Simulation summary

We ran HSE06 on CuRh(SO<sub>4</sub>)<sub>2</sub> (C2/m) and found that its volume is 13.2 Å³/atom.
When Y<sub>2</sub>CuGe<sub>4</sub>O<sub>12</sub> (P-1) is calculated with r2SCAN, the volume is 13.2 Å³/atom.
When Fe<sub>3</sub>Co<sub>4</sub>Ge<sub>2</sub> (P-3m1) is calculated with r2SCAN, the volume is 11.6 Å³/atom.
When α-SrCr<sub>2</sub>O<sub>4</sub> is calculated with r2SCAN, the volume is 12.5 Å³/atom. In experiments on it, the volume is 12.51 Å³/atom (diffraction).